Crystal	Symmetry	System	Method	Result	experiment
SnSi2Ge3	P3m1	B incorporated on the Si sublattice (site 1 of 2), with 12.5% boron	LDA	lattice constant a 3.944 Å; lattice constant c 9.839 Å; mean distance from the doped site to its 4 nearest neighbours 2.144 Å; change in volume per atom -3.830 %	-
kalsilite (KAlSiO4)	P6_3	Sb incorporated on the Si sublattice, on 1 of 6 sublattice sites	r2SCAN	lattice constant a 5.238 Å; lattice constant c 8.735 Å; mean distance from the doped site to its 4 nearest neighbours 1.943 Å; change in volume per atom 2.868 %	-
CsRbCu2O4	Amm2	-	PBEsol	lattice constant a 5.445 Å; lattice constant b 5.078 Å; lattice constant c 11.87 Å; density 4.145 g/cm³; mean distance to the nearest neighbour 2.079 Å; shortest distance between two atoms 1.822 Å	-
Li2AgIn	F-43m	-	PBEsol	lattice constant a 6.484 Å; density 5.765 g/cm³; mean distance to the nearest neighbour 2.807 Å; shortest distance between two atoms 2.807 Å	a = 6.572 Å (diffraction)
defect chalcopyrite CdAl2S4	I-4	Si incorporated on the Al sublattice (site 1 of 2), with 10% silicon	PBEsol	lattice constant a 5.647 Å; lattice constant c 9.838 Å; mean distance from the doped site to its 4 nearest neighbours 2.148 Å; change in volume per atom 1.390 %	-
ThCo2Si2	I4/mmm	-	PBEsol	lattice constant a 3.991 Å; lattice constant c 9.571 Å	a = 4.015, c = 9.76 Å (diffraction)
TiSn3S7Te	R3m	-	PBE	lattice constant a 7.668 Å; lattice constant c 17.49 Å	-
Pb4S3Se	Cmmm	Al incorporated on the Pb sublattice (next to 5 S and 1 Se), +1.5% (001) biaxial strain ({110} of the parent cubic lattice), 6.25% Al-doped	PBE	lattice constant a 8.703 Å; lattice constant b 12.31 Å; lattice constant c 4.199 Å; mean distance from the doped site to its 6 nearest neighbours 2.646 Å; change in volume per atom -0.955 %	-
TaNbO5	Immm	W incorporated on the Nb sublattice, on 1 of 4 sublattice sites	PBE	lattice constant a 3.851 Å; lattice constant b 7.753 Å; lattice constant c 13.15 Å; mean distance from the doped site to its 5 nearest neighbours 1.908 Å; change in volume per atom -0.529 %	-
In2GaSb3	Pm	-	PBE	lattice constant a 7.967 Å; lattice constant b 4.591 Å; lattice constant c 11.25 Å; β of the conventional cell 90.08 °	-
Mn6IrPt	P-6m2	under +1% of biaxial strain in the (0001) plane	PBE	lattice constant a 5.250 Å; lattice constant c 4.017 Å	-
InGaSe2	P4/mmm	I incorporated on the Se sublattice (next to 2 Ga and 4 In), on 1 of 16 sublattice sites	r2SCAN	lattice constant a 4.065 Å; lattice constant c 5.745 Å; mean distance from the doped site to its 6 nearest neighbours 3.035 Å; change in volume per atom 3.040 %	-
InGaNAs	R3m	C incorporated on the N sublattice, with 14.3% carbon	PBE	lattice constant a 3.688 Å; lattice constant c 19.98 Å; mean distance from the doped site to its 4 nearest neighbours 2.155 Å; change in volume per atom -0.883 %	-
NaSrAs	P-62m	-	PBEsol	lattice constant a 7.774 Å; lattice constant c 4.556 Å; density 3.876 g/cm³; mean distance to the nearest neighbour 3.058 Å; shortest distance between two atoms 2.955 Å	a = 7.829, c = 4.585 Å (diffraction)
Ge5STe4	Cm	-	PBE	lattice constant a 7.593 Å; lattice constant b 4.151 Å; lattice constant c 16.97 Å; density 5.661 g/cm³; mean distance to the nearest neighbour 2.739 Å; β of the conventional cell 96.62 °	-
ZnSnO3	C2/m	Ga substituting for Sn, 25% Ga	PBE	lattice constant a 11.40 Å; lattice constant b 3.227 Å; mean distance from the doped site to its 6 nearest neighbours 2.046 Å; change in volume per atom -2.377 %	-
CoCuAl2	Pmn2_1	-	PBEsol	lattice constant a 4.127 Å; lattice constant b 4.724 Å; lattice constant c 5.017 Å; density 5.991 g/cm³; mean distance to the nearest neighbour 2.460 Å; shortest distance between two atoms 2.449 Å	-
Ca4Ag2PbBi	R-3m	Pd incorporated on the Ag sublattice, on 1 of 8 sublattice sites	PBE	lattice constant a 5.386 Å; lattice constant c 26.52 Å; mean distance from the doped site to its 14 nearest neighbours 3.502 Å; change in volume per atom -0.695 %	-
zinc-blende HfC	-	-	PBE	lattice constant a 5.055 Å; density 9.794 g/cm³; mean distance to the nearest neighbour 2.189 Å; mean distance from Hf to its 4 nearest neighbours 2.189 Å	HfC (Fm-3m): density = 12.65 g/cm³ (ceramic)
Ti2N2O	Cmc2_1	-	PBEsol	lattice constant a 10.03 Å; lattice constant b 5.984 Å; lattice constant c 5.427 Å; density 2.849 g/cm³; mean distance to the nearest neighbour 1.845 Å; mean distance from Ti to its 4 nearest neighbours 1.881 Å	-
hexagonal CuS	-	N incorporated on the S sublattice (4-fold site), with 16.7% nitrogen	PBEsol	lattice constant a 3.633 Å; lattice constant c 15.85 Å; mean distance from the doped site to its 4 nearest neighbours 2.042 Å; change in volume per atom -7.801 %	-
δ-WN	P-6m2	-	PBE	lattice constant a 2.871 Å; lattice constant c 2.907 Å; density 15.83 g/cm³; mean distance to the nearest neighbour 2.205 Å; shortest distance between two atoms 2.205 Å	a = 2.893, c = 2.826 Å (delta, hexagonal), density = 15940 kg/m³ (hexagonal)
CuTi2S4	I41/amd	In substituting for Cu, 1 in 4	PBEsol	lattice constant a 7.073 Å; lattice constant c 9.942 Å; mean distance from the doped site to its 4 nearest neighbours 2.415 Å; change in volume per atom 3.316 %	-
BiF5	I4/m	-	PBE+D3(BJ)	lattice constant a 6.573 Å; lattice constant c 4.338 Å; density 5.386 g/cm³; mean distance to the nearest neighbour 2.027 Å; mean distance from Bi to its 6 nearest neighbours 2.055 Å	a = 6.565, c = 4.23 Å (tetragonal), density = 5400 kg/m³ (298 K)